CeCl3·7H2O (P-1): calculated and measured properties

### Volume
| source | value | notes |
|---|---|---|
| measured | 10.74 Å³/atom | 120 K, diffraction |
| r2SCAN+rVV10 | 10.45 Å³/atom | calculated |

### Density
| source | value | notes |
|---|---|---|
| measured | 2.244 g/cm³ | X-ray density |
| r2SCAN+rVV10 | 2.37 g/cm³ | calculated |

### Formation energy
| source | value | notes |
|---|---|---|
| measured | -3169 kJ/mol for CeCl3(H2O)7, or -1.314 eV/atom | formation enthalpy, 298 K |
| r2SCAN+rVV10 | -1.362 eV/atom | calculated |